Crystal & Symmetry & Theory & Result & experiment \\
\hline
bertrandite Be$_{4}$Si$_{2}$O$_{7}$(OH)$_{2}$ & - & PBE & cell parameter a 8.798 Å; lattice parameter b 15.452 Å; c 4.618 Å & a = 8.713, b = 15.268, c = 4.568 Å (diffraction, on the paper's own axes) \\
layered perovskite Sr$_{2}$RuO$_{4}$ & I4/mmm & r2SCAN+D4 & cell parameter a 3.883 Å; c 12.661 Å & a = 3.887, c = 12.747 Å (diffraction) \\